formula	space group	case	theory	remark	result	expt.
SeICl	No. 1	-	PBEsol+D3	-	volume 34 Å^3/atom	-
Al2SiSe	I-42d	on the lattice of Al2SiTe	DD-RSH-CAM	-	calculated bandgap 1.8 eV	-
FrYS2	No. 194	-	PET-MAD-S 1.6+D3(BJ) (machine-learned potential)	without LO-TO splitting	ω_max(Γ) 279 cm-1	-
CoPd7	No. 225	-	hybrid DFT (HSE06)	-	volume 15 Å^3/atom	-
MgYCuP2	P3m1	-	DFT (PBEsol)	-	C44 48.28 GPa; νH 0.247; polycrystalline P-wave velocity 5.827 km/s; vt (polycrystal) 3.378 km/s; Debye temperature from elastic wave velocities 422.9 K	-
Ti4PtPd	No. 123	-	PET-OMat-S (machine-learned potential)	-	enthalpy of formation -0.6 eV per atom	-
Zn5S2Se3	Imm2	+2.4% uniaxial strain along [010], other dimensions held	r2SCAN+D3(BJ)-ATM+SOC	-	calculated bandgap 1.9 eV	ZnS0.4Se0.6 (alloy, F-43m): band gap 2.83 eV (film, optical transmittance)
W10AgAu	No. 12	-	hybrid DFT (HSE06)	-	volume 16 Å^3/atom	-
Na2TlBiI6	No. 146	-	DFT (PBEsol)	-	enthalpy of formation -1.0 eV per atom	-
Ag2AsS3	No. 44	(100)-plane biaxial strain: -4.5%	optB88-vdW	doubtful	strain energy 16.05 meV atom⁻¹	-
SrCa2Se3	No. 164	-	OFR2	-	hole effective mass (harmonic mean over directions) 0.430 mₑ	-
GaAlAsSb	Pmm2	at 1.5 GPa	r2SCAN50	-	calculated bandgap 2.9 eV	-
CsZn4BiAs2	P4/mmm	at 2 GPa	DFT (r2SCAN)	-	lattice parameter a 4.206 Å; lattice parameter c 10.89 Å; theoretical density 6.494 g cm⁻³; mean NN distance 2.689 Å; smallest first-neighbour distance of cesium 3.704 Å; largest Cs–ligand distance in the first coordination shell 4.206 Å	-
RbZnLuBr6	No. 149	-	DFT (PBEsol)	-	enthalpy of formation -1.6 eV per atom	-
Ti3ZnIn2	No. 123	-	DFT (PBEsol)	-	volume 17 Å^3/atom	-
Hf8Rh2AgAu	No. 139	-	hybrid DFT (HSE06)	-	DOS near EF (about ±0.4 eV) 0.446 states/eV per atom	-
NbCu2Zn3	P4/mmm	-	PET-OMat-S (machine-learned potential)	-	C44 94.52 GPa; νH 0.327; polycrystalline P-wave velocity 4.755 km/s; vt (polycrystal) 2.413 km/s; Debye temperature from elastic wave velocities 333.6 K	-
MgZn2Te3	No. 20	-	DFT (r2SCAN)	-	enthalpy of formation -0.7 eV per atom	-
NbNi6Cd	P4/mmm	-	r2SCAN+rVV10	-	enthalpy of formation -0.1 eV per atom	-
K2ScSbTe4	No. 10	-	DFT (r2SCAN)	-	lattice parameter a 7.675 Å; cell parameter along the b axis 4.390 Å; lattice parameter c 8.516 Å; theoretical density 4.573 g cm⁻³; mean NN distance 3.125 Å; conventional unit-cell parameter β 107.1 deg	-
Mg2Zn2SnGeO8	No. 12	-	r2SCAN+rVV10	-	enthalpy of formation -2.2 eV per atom	-
CaZnGeS4	No. 82	-	DFT (PBEsol)	-	bulk modulus B 39 GPa	-
discandium carbide	No. 164	(0001)-plane biaxial strain: -1%	hybrid DFT (HSE06)	without LO-TO splitting	ω_max(Γ) 492 cm-1	-
HfZr3O	Pm-3m	-	DFT (r2SCAN)	-	lattice parameter a 4.534 Å; theoretical density 8.343 g cm⁻³; mean NN distance 2.455 Å	-
Ag2MnPbTe4	No. 121	fixed Ag2HgPbTe4 cell	hybrid DFT (HSE06)	-	calculated bandgap 0.0 eV	-
CaMg2Ga4	No. 139	-	DFT (r2SCAN)	-	volume 20 Å^3/atom	-
In5Sb3Te3	Pmm2	-	DFT (r2SCAN)	-	enthalpy of formation -0.3 eV per atom	-
GeSi11	No. 25	-	HLE17	-	hole effective mass (harmonic mean over directions) 0.246 mₑ	-
CdHg4Zn3Se8	No. 160	-	PET-OMat-S (machine-learned potential)	-	bulk modulus B 46 GPa	-
Sn2Si3C4Ge	No. 160	at 4.5 gigapascals	r2SCAN+SOC	-	DOS near EF (about ±0.2 eV) 0.098 states/eV per atom	-
MgZnSe2	R-3m	+2% biaxial strain in the (0001) plane	hybrid DFT (HSE06)	-	calculated bandgap 1.1 eV	-
NaAlSeS	No. 5	-	DFT (r2SCAN)	-	volume 24 Å^3/atom	-